Calculated properties

RhCo [Fd-3m]; MACE-MPA-0 (machine-learned potential); GH 119.8 GPa; E_Hill 304.8 GPa; max. Γ phonon freq. (computed cell) 249.3 cm^-1; total-energy difference E − E(ordered R-3m) -0.224 meV per atom; Poisson's ratio (Voigt–Reuss–Hill average) 0.273; longitudinal acoustic velocity (polycrystalline average) 6.090 km/s
LuCdGe [P6₃mc]; PET-MAD-S 1.6 (machine-learned potential); GH 30.21 GPa; E_Hill 80.03 GPa; elastic constant C11 112.8 GPa; elastic constant C12 79.93 GPa; elastic constant C13 49.41 GPa; elastic constant C33 106.7 GPa
h-BN [P6₃/mmc], started as P63/mmc; DFT (LDA); GH 95.67 GPa; E_Hill 234.7 GPa; energy relative to the P-6m2 phase 2.14 meV per atom; vs experiment: Young's modulus = 85.91 GPa (hexagonal, ceramic, 296 K, hot-pressed, anisotropic, parallel direction); BN (cubic, F-43m): shear modulus = 409 GPa (isotropic average)
Ta2Ag [I4/mcm]; EAM (force field); GH 56.35 GPa; E_Hill 155.1 GPa; elastic constant C11 279.6 GPa; elastic constant C12 220.2 GPa; elastic constant C13 160.2 GPa; elastic constant C33 260.6 GPa
Cs2ReCl6 [Fm-3m]; SevenNet-l3i5 (machine-learned potential); GH 3.31 GPa; E_Hill 8.80 GPa; elastic constant C11 11.67 GPa; elastic constant C12 7.04 GPa; elastic constant C44 4.21 GPa; Poisson's ratio (Voigt–Reuss–Hill average) 0.329
TiO₂ [Fd-3m]; CHGNet 0.3.0 (machine-learned potential); GH 8.06 GPa; E_Hill 23.59 GPa; Poisson's ratio (Voigt–Reuss–Hill average) 0.464; longitudinal acoustic velocity (polycrystalline average) 8.143 km/s; transverse elastic wave velocity in the polycrystal 2.124 km/s; Debye temperature ΘD from the average sound velocity 247.7 K; vs experiment: TiO2 (phase not stated): shear modulus = 115 GPa, longitudinal speed of sound = 9.26 km/s (298 K), transverse speed of sound = 5.15 km/s (isotropic average); TiO2 (rutile, P42/mnm): Poisson's ratio = 0.281 (single crystal, 298 K, Hill average from single-crystal constants, Brillouin scattering), Debye temperature = 760 K; TiO2 (tetragonal): Young's modulus = 280 GPa
VNb5N6 [P-6m2]; PET-OMat-S (machine-learned potential); GH 157.6 GPa; E_Hill 405.4 GPa; elastic constant C11 534.0 GPa; elastic constant C12 210.2 GPa; elastic constant C13 189.1 GPa; elastic constant C33 608.7 GPa
RuNi3Ge3Si [Pm]; SevenNet-0 (machine-learned potential) (remark: doubtful: it relaxed to a cell whose proportions differ from the given one's by over 8%); GH 29.55 GPa; E_Hill 83.07 GPa; Poisson's ratio (Voigt–Reuss–Hill average) 0.406; longitudinal acoustic velocity (polycrystalline average) 4.838 km/s; transverse elastic wave velocity in the polycrystal 1.927 km/s; Debye temperature ΘD from the average sound velocity 272.0 K
zinc-blende MgSe [F-43m]; PET-OMat-S (machine-learned potential); GH 15.52 GPa; E_Hill 41.78 GPa; elastic constant C11 57.52 GPa; elastic constant C12 39.11 GPa; elastic constant C44 22.02 GPa; Poisson's ratio (Voigt–Reuss–Hill average) 0.346
MnNi₂ [I4/mmm]; PET-OMat-S (machine-learned potential); GH 61.43 GPa; E_Hill 159.5 GPa; elastic constant C11 212.6 GPa; elastic constant C12 50.64 GPa; elastic constant C13 120.8 GPa; elastic constant C33 189.8 GPa
Co₆PtNi [P-6m2]; SevenNet-l3i5 (machine-learned potential); GH 70.32 GPa; E_Hill 187.4 GPa; elastic constant C11 289.6 GPa; elastic constant C12 167.4 GPa; elastic constant C13 94.93 GPa; elastic constant C33 382.2 GPa
Pd₂Ni₂GeSi₃ [Pm]; SevenNet-l3i5 (machine-learned potential); GH 31.19 GPa; E_Hill 87.51 GPa
Zn₃Ga₂O₆ [R3m]; SevenNet-l3i5 (machine-learned potential); GH 44.71 GPa; E_Hill 122.4 GPa; elastic constant C11 217.7 GPa; elastic constant C12 146.7 GPa; elastic constant C13 101.8 GPa; elastic constant C33 262.1 GPa
ZnGeHf₂P₄ [I-4]; PET-MAD-S 1.6 (machine-learned potential); GH 12.10 GPa; E_Hill 34.14 GPa; elastic constant C11 80.76 GPa; elastic constant C12 58.45 GPa; elastic constant C13 55.93 GPa; elastic constant C33 74.59 GPa
cubic ZrN; PET-OMAD-S (machine-learned potential); GH 134.1 GPa; E_Hill 339.1 GPa; elastic constant C11 530.4 GPa; elastic constant C12 94.76 GPa; elastic constant C44 95.86 GPa; Poisson's ratio (Voigt–Reuss–Hill average) 0.265; vs experiment: shear modulus = 160 GPa, Young's modulus = 510 GPa (fcc), C11 = 471 GPa (rock salt), C12 = 88 GPa (295 K, neutron scattering), C44 = 138 GPa (rock salt), Poisson's ratio = 0.26
Ge₃S₂Se [P-3m1]; DFT-PBEsol; GH 52.31 GPa; E_Hill 126.0 GPa; elastic constant C11 136.9 GPa; elastic constant C12 28.93 GPa; elastic constant C13 47.77 GPa; elastic constant C33 116.6 GPa
FeCoB₂ [I-4m2]; MACE-MPA-0 (machine-learned potential); GH 144.2 GPa; E_Hill 360.8 GPa; elastic constant C11 337.3 GPa; elastic constant C12 205.3 GPa; elastic constant C13 163.7 GPa; elastic constant C33 439.4 GPa
Sn₂GeSi₃N₈ [Pm]; PET-OMat-S (machine-learned potential); GH 61.54 GPa; E_Hill 160.2 GPa; Poisson's ratio (Voigt–Reuss–Hill average) 0.302; theoretical Vickers hardness (Hv, empirical model) 9.293 GPa; longitudinal acoustic velocity (polycrystalline average) 6.802 km/s; transverse elastic wave velocity in the polycrystal 3.624 km/s
B₂NP [P-6m2]; DFT (LDA); GH 49.99 GPa; E_Hill 127.6 GPa; elastic constant C11 479.9 GPa; elastic constant C12 223.2 GPa; elastic constant C13 1.23 GPa; elastic constant C33 32.06 GPa
GdYO₂ [R3m]; MACE-MPA-0 (machine-learned potential); GH 30.00 GPa; E_Hill 80.33 GPa; elastic constant C11 135.4 GPa; elastic constant C12 77.33 GPa; elastic constant C13 50.15 GPa; elastic constant C33 126.9 GPa
SnSi₃ [P-4m2]; WC; GH 46.39 GPa; E_Hill 115.2 GPa; elastic constant C11 145.3 GPa; elastic constant C12 27.28 GPa; elastic constant C13 51.04 GPa; elastic constant C33 120.4 GPa
fcc Co; SevenNet-0 (machine-learned potential); GH 56.42 GPa; E_Hill 146.7 GPa; elastic constant C11 168.6 GPa; elastic constant C12 99.52 GPa; elastic constant C44 78.39 GPa; Poisson's ratio (Voigt–Reuss–Hill average) 0.300; vs experiment: Young's modulus = 199.7 GPa (β (fcc), 298 K), C11 = 225 GPa (298 K), C12 = 160 GPa (298 K), C44 = 92 GPa (298 K), Poisson's ratio = 0.337 (β (fcc), 298 K); Co (P63/mmc): shear modulus = 77.47 GPa (averaged experimental value referred to 0 K)
In₂TeSe [R3m]; PBE+D3(BJ); GH 14.31 GPa; E_Hill 36.08 GPa; elastic constant C11 56.75 GPa; elastic constant C12 17.75 GPa; elastic constant C13 12.83 GPa; elastic constant C33 33.94 GPa
CuZnO₂ [F-43m]; SevenNet-0 (machine-learned potential); GH 23.36 GPa; E_Hill 66.06 GPa; max. Γ phonon freq. (computed cell) 487.6 cm^-1; total-energy difference E − E(ordered P-4m2) -8.754 meV per atom